Simulation summary

Compound; Symmetry; Case; expt.; Functional; Remark; Result
ordered AlP0.5As0.5; R3m; (11-20) surface, 5.9 Å thick; -; r2SCAN+D4; -; IP 5.67 eV
HfSeTe; -; phosphorus-for-selenium substitution in a sheet, 12.5% P-doped, at an in-plane biaxial strain of +2.4%; -; PW91; -; work function Φ 5.49 eV
ThCr2Si2-type LaCo2P2; -; (101) surface, 7.1 Å thick; -; r2SCAN; -; work function Φ 4.19 eV
Ga3Al3As5Sb; P3m1; selenium-for-arsenic substitution (site 3 of 5), substituted fraction x = 1/15; -; PBEsol; doubtful; "total spin moment per cell 0.000 Bohr magnetons; maximum site-projected spin moment 0.000 Bohr magnetons"
Cd6Te5Se; Cm; -; -; PBEsol; -; harmonic mean of the directional hole effective masses 0.159 mₑ
Sn2GePb; P3m1; -; -; LDA; -; computed bandgap 0.00 eV
Cd3HgMgSe5; Cm; -; -; PET-OMat-S (machine-learned potential); -; compression modulus 44 GPa
TiSi; -; (100) film, about 11 Å thick, with Zr for the outermost Ti; -; PBEsol; -; work function Φ 3.51 eV
ordered W0.5Mo0.5O3; Amm2; atomically thin sheet, 2-layer slab; -; rev-vdW-DF2; doubtful; work function Φ 8.98 eV
platinum digermanide (PtGe2); Pnnm; (010) surface, 6.2 Å thick; -; LDA; doubtful: it includes the strain energy of another functional's geometry; γ_surf 1.32 J/m²
SnGe4Te5; Cm; (010) surface, 8.4 Å film; -; PBE; -; EA 4.00 eV
ordered Mg0.5Zn0.5O; P4/mmm; -; Mg0.5Zn0.5O (alloy, P63mc): band gap 4.5 eV (film); PBEsol; -; computed direct gap E_g,dir 2.559 eV